First-principles data

ordered Sc0.5Al0.5N (P-4m2, tetragonal) (biaxially strained by -0.8% in the (001) plane) was studied in DFT (PBEsol), where its second-order elastic constant C33 equals 244.3 GPa, its second-order elastic constant C44 equals 66.57 GPa, its strain energy equals 0.929 meV/atom, its mean in-plane stress (negative in compression) equals -1.506 GPa, its ν_VRH equals 0.353 and its longitudinal acoustic velocity (polycrystalline average) equals 8.547 km/s.

Cd2MgTe3 (P3m1, trigonal) was studied in DFT (PBEsol), where its second-order elastic constant C33 equals 63.51 GPa, its second-order elastic constant C44 equals 11.44 GPa, its ν_VRH equals 0.350, its longitudinal acoustic velocity (polycrystalline average) equals 3.340 km/s, its polycrystalline transverse sound velocity equals 1.604 km/s and its θ_D^el equals 165.8 K.

Within DFT (PBEsol), Ge2Rh2Sr (I4/mmm, tetragonal) is found to have a second-order elastic constant C33 of 122.4 GPa, a second-order elastic constant C44 of 64.24 GPa, a ν_VRH of 0.239, a longitudinal acoustic velocity (polycrystalline average) of 4.810 km/s, a polycrystalline transverse sound velocity of 2.818 km/s and a θ_D^el of 351.1 K.

AlB2-type titanium diboride (P6/mmm, hexagonal) (at 5 GPa) was studied in DFT (PBEsol), where its second-order elastic constant C33 equals 502.2 GPa, its second-order elastic constant C44 equals 292.1 GPa, its ν_VRH equals 0.126, its longitudinal acoustic velocity (polycrystalline average) equals 11.90 km/s, its polycrystalline transverse sound velocity equals 7.782 km/s and its θ_D^el equals 1258 K. As measured, TiB2 (P6/mmm) at ambient pressure has a C33 of 440 GPa (single crystal), a Poisson's ratio of 0.11 (ceramic, hot pressed), a longitudinal speed of sound of 11285 m/s (ceramic), a transverse speed of sound of 7300 m/s (ceramic, about 1% porous, ultrasonic) and a Debye temperature of 1010 K. As measured, TiB2 (hexagonal, P6/mmm) at ambient pressure has a C44 of 250 GPa (single crystal, 298 K).

Within DFT (PBEsol), wurtzite ZnTe (P63mc) is found to have a second-order elastic constant C33 of 99.99 GPa, a second-order elastic constant C44 of 19.52 GPa, a ν_VRH of 0.297, a longitudinal acoustic velocity (polycrystalline average) of 3.782 km/s, a polycrystalline transverse sound velocity of 2.034 km/s and a θ_D^el of 222.8 K. When ZnTe (F-43m) is measured, the Poisson's ratio is 0.3 (isotropic average of measured elastic constants), the longitudinal speed of sound is 3.8 km/s (298 K) and the Debye temperature is 225.3 K (from elastic constants, ultrasonic elastic constants at low temperature).

CN2Nb2Ta (P3m1, trigonal) was studied in DFT (PBEsol), where its second-order elastic constant C33 equals 825.7 GPa, its second-order elastic constant C44 equals 183.6 GPa, its direction-averaged Drude plasma frequency equals 3.857 eV, its in-plane Drude plasma frequency equals 4.479 eV, its Drude ħω_p (c-axis component) equals 2.125 eV and its mean ρ_0 × λ over crystal directions equals 14.16 10⁻¹⁶ Ω m².

Within DFT (PBEsol), ordered Cd0.5Zn0.5Se (R3m, rhombohedral) is found to have a second-order elastic constant C33 of 102.0 GPa, a second-order elastic constant C44 of 17.65 GPa, a ν_VRH of 0.340, a longitudinal acoustic velocity (polycrystalline average) of 3.894 km/s, a polycrystalline transverse sound velocity of 1.917 km/s and a θ_D^el of 218.3 K.

Within r2SCAN meta-GGA, C3HfTa2 (I4/mmm, tetragonal) is found to have a second-order elastic constant C33 of 679.5 GPa, a second-order elastic constant C44 of 198.5 GPa, a direction-averaged Drude plasma frequency of 6.902 eV, an in-plane Drude plasma frequency of 6.754 eV, a Drude ħω_p (c-axis component) of 7.188 eV and a mean ρ_0 × λ over crystal directions of 9.239 10⁻¹⁶ Ω m².

alpha-MgH2 (P42/mnm) was studied in DFT (PBEsol), where its second-order elastic constant C33 equals 132.1 GPa, its second-order elastic constant C44 equals 36.48 GPa, its ν_VRH equals 0.239, its longitudinal acoustic velocity (polycrystalline average) equals 8.091 km/s, its polycrystalline transverse sound velocity equals 4.737 km/s and its θ_D^el equals 725.3 K.

Within DFT (PBEsol), Ti2VC3 (I4/mmm) is found to have a second-order elastic constant C33 of 609.2 GPa, a second-order elastic constant C44 of 187.5 GPa, a ν_VRH of 0.212, a longitudinal acoustic velocity (polycrystalline average) of 10.21 km/s, a polycrystalline transverse sound velocity of 6.173 km/s and a θ_D^el of 959.7 K.

AlB2-type lutetium diboride was studied in revPBE+D3(BJ), where its second-order elastic constant C33 equals 373.2 GPa, its second-order elastic constant C44 equals 198.9 GPa, its ν_VRH equals 0.117, its longitudinal acoustic velocity (polycrystalline average) equals 6.639 km/s, its polycrystalline transverse sound velocity equals 4.373 km/s and its θ_D^el equals 646.4 K.

KYS2 (R-3m) (-1.5% biaxial strain in the (0001) plane) was studied in DFT (PBEsol), where its second-order elastic constant C33 equals 84.67 GPa, its second-order elastic constant C44 equals 30.13 GPa, its mean in-plane stress (negative in compression) equals -1.660 GPa, its ν_VRH equals 0.246, its longitudinal acoustic velocity (polycrystalline average) equals 5.339 km/s and its polycrystalline transverse sound velocity equals 3.097 km/s.

C2SiTi (P-4m2, tetragonal) was studied in DFT (PBEsol), where its second-order elastic constant C33 equals 306.7 GPa, its second-order elastic constant C44 equals 64.81 GPa, its ν_VRH equals 0.332, its longitudinal acoustic velocity (polycrystalline average) equals 8.979 km/s, its polycrystalline transverse sound velocity equals 4.499 km/s and its θ_D^el equals 663.7 K.

trigonal magnesium arsenide was studied in DFT (PBE), where its second-order elastic constant C33 equals 90.39 GPa, its second-order elastic constant C44 equals 23.39 GPa, its ν_VRH equals 0.313, its longitudinal acoustic velocity (polycrystalline average) equals 4.947 km/s, its polycrystalline transverse sound velocity equals 2.581 km/s and its θ_D^el equals 308.8 K.

Within DFT (PBEsol), InAlN2 (R-3m) is found to have a second-order elastic constant C33 of 468.7 GPa, a second-order elastic constant C44 of 121.8 GPa, a ν_VRH of 0.238, a longitudinal acoustic velocity (polycrystalline average) of 7.652 km/s, a polycrystalline transverse sound velocity of 4.488 km/s and a θ_D^el of 677.9 K.

Ba2ClCuO2 (R-3m, rhombohedral) was studied in DFT (PBEsol), where its second-order elastic constant C33 equals 66.01 GPa, its second-order elastic constant C44 equals 14.05 GPa, its ν_VRH equals 0.356, its longitudinal acoustic velocity (polycrystalline average) equals 3.851 km/s, its polycrystalline transverse sound velocity equals 1.819 km/s and its θ_D^el equals 210.6 K.

BInNSb (R3m, rhombohedral) was studied in DFT (PBEsol), where its second-order elastic constant C33 equals 218.3 GPa, its second-order elastic constant C44 equals 32.01 GPa, its direction-averaged Drude plasma frequency equals 2.308 eV, its mean ρ_0 × λ over crystal directions equals 49.74 10⁻¹⁶ Ω m², its bulk resistivity × MFP, basal plane equals 40.91 10⁻¹⁶ Ω m² and its ν_VRH equals 0.284.

RhO2 (P42/mnm) was studied in DFT (PBEsol), where its second-order elastic constant C33 equals 568.5 GPa, its second-order elastic constant C44 equals 116.4 GPa and its ν_VRH equals 0.333.

AgIr2Ni (P4/mmm, tetragonal) was studied in r2SCAN meta-GGA, where its second-order elastic constant C33 equals 288.6 GPa, its second-order elastic constant C44 equals 110.3 GPa, its direction-averaged Drude plasma frequency equals 6.700 eV, its in-plane Drude plasma frequency equals 7.164 eV, its Drude ħω_p (c-axis component) equals 5.658 eV and its mean ρ_0 × λ over crystal directions equals 5.412 10⁻¹⁶ Ω m².

Within DFT (PBEsol), Ti2InB (P63/mmc) is found to have a second-order elastic constant C33 of 214.2 GPa, a second-order elastic constant C44 of 68.26 GPa, a ν_VRH of 0.237, a longitudinal acoustic velocity (polycrystalline average) of 5.989 km/s, a polycrystalline transverse sound velocity of 3.515 km/s and a θ_D^el of 462.4 K.

Al2GaP3 (I-4m2, tetragonal) was studied in DFT (PBEsol), where its second-order elastic constant C33 equals 129.3 GPa, its second-order elastic constant C44 equals 61.49 GPa, its ν_VRH equals 0.265, its calculated Vickers hardness (empirical relation) equals 7.243 GPa, its longitudinal acoustic velocity (polycrystalline average) equals 7.140 km/s and its polycrystalline transverse sound velocity equals 4.036 km/s.

NRuZr2 (P6_3/mmc, hexagonal) was studied in r2SCAN meta-GGA, where its second-order elastic constant C33 equals 389.3 GPa, its second-order elastic constant C44 equals 58.22 GPa, its ν_VRH equals 0.307, its longitudinal acoustic velocity (polycrystalline average) equals 6.215 km/s, its polycrystalline transverse sound velocity equals 3.279 km/s and its θ_D^el equals 440.9 K.

BiRbS2 (R-3m, rhombohedral) was studied in DFT (PBEsol), where its second-order elastic constant C33 equals 68.88 GPa, its second-order elastic constant C44 equals 26.70 GPa, its ν_VRH equals 0.261, its longitudinal acoustic velocity (polycrystalline average) equals 3.710 km/s, its polycrystalline transverse sound velocity equals 2.110 km/s and its θ_D^el equals 229.8 K.

Within DFT (PBEsol), Ag2H (P-3m1) is found to have a second-order elastic constant C33 of 183.2 GPa, a second-order elastic constant C44 of 12.18 GPa, a ν_VRH of 0.416, a longitudinal acoustic velocity (polycrystalline average) of 3.891 km/s, a polycrystalline transverse sound velocity of 1.479 km/s and a θ_D^el of 218.0 K.

Within DFT (PBEsol), wurtzite beryllium oxide (P6_3mc, hexagonal) (biaxially strained by -0.5% in the (0001) plane) is found to have a second-order elastic constant C33 of 486.4 GPa, a second-order elastic constant C44 of 136.3 GPa, a strain energy of 0.721 meV/atom, a mean in-plane stress (negative in compression) of -2.707 GPa, a ν_VRH of 0.219 and a longitudinal acoustic velocity (polycrystalline average) of 11.93 km/s. Measurements on unstrained BeO (P63mc) find a longitudinal speed of sound of 11910 m/s (porosity 0.006). Measurements on unstrained BeO (bromellite, P63mc) find a C33 of 492 GPa and a C44 of 148 GPa. Measurements on unstrained BeO (hexagonal, P63mc) find a Poisson's ratio of 0.26 (ceramic, 99.5% pure).

Within r2SCAN meta-GGA, WTiC (I-4m2) is found to have a second-order elastic constant C33 of 296.4 GPa, a second-order elastic constant C44 of 98.61 GPa, a ν_VRH of 0.299, a longitudinal acoustic velocity (polycrystalline average) of 5.909 km/s, a polycrystalline transverse sound velocity of 3.167 km/s and a θ_D^el of 449.5 K.

CGe3 (P-4m2, tetragonal) was studied in GFN1-xTB (tight binding), where its second-order elastic constant C33 equals 152.2 GPa, its second-order elastic constant C44 equals 50.01 GPa, its ν_VRH equals 0.290, its calculated Vickers hardness (empirical relation) equals 7.056 GPa, its longitudinal acoustic velocity (polycrystalline average) equals 5.499 km/s and its polycrystalline transverse sound velocity equals 2.991 km/s.

Within r2SCAN meta-GGA, Zr2TaHfN4 (P-6m2) is found to have a second-order elastic constant C33 of 563.2 GPa, a second-order elastic constant C44 of 131.1 GPa, a ν_VRH of 0.253, a longitudinal acoustic velocity (polycrystalline average) of 6.878 km/s, a polycrystalline transverse sound velocity of 3.957 km/s and a θ_D^el of 579.2 K.

Within DFT (PBEsol), Ag3Cu3Sn2 (P-6m2) is found to have a second-order elastic constant C33 of 169.7 GPa, a second-order elastic constant C44 of 43.85 GPa, a ν_VRH of 0.358, a longitudinal acoustic velocity (polycrystalline average) of 4.043 km/s, a polycrystalline transverse sound velocity of 1.899 km/s and a θ_D^el of 251.8 K.

BeS2Zn (P3m1, trigonal) (biaxially strained by -1.5% in the (0001) plane) was studied in DFT (PBEsol), where its second-order elastic constant C33 equals 203.5 GPa, its second-order elastic constant C44 equals 37.90 GPa, its strain energy equals 4.659 meV/atom, its mean in-plane stress (negative in compression) equals -2.779 GPa, its ν_VRH equals 0.289 and its longitudinal acoustic velocity (polycrystalline average) equals 6.606 km/s.

InN3Sc2 (I4/mmm, tetragonal) ([001] axis strained uniaxially by -1.2%) was studied in DFT (PBEsol), where its second-order elastic constant C33 equals 380.4 GPa, its second-order elastic constant C44 equals 140.2 GPa, its strain energy equals 1.569 meV/atom, its uniaxial tensile stress (negative in compression) equals -3.524 GPa, its ν_VRH equals 0.231 and its longitudinal acoustic velocity (polycrystalline average) equals 8.065 km/s.

Within DFT (PBEsol), BGaP2 (P-4m2, tetragonal) is found to have a second-order elastic constant C33 of 229.4 GPa, a second-order elastic constant C44 of 100.6 GPa, a ν_VRH of 0.213, a calculated Vickers hardness (empirical relation) of 12.66 GPa, a longitudinal acoustic velocity (polycrystalline average) of 7.752 km/s and a polycrystalline transverse sound velocity of 4.680 km/s.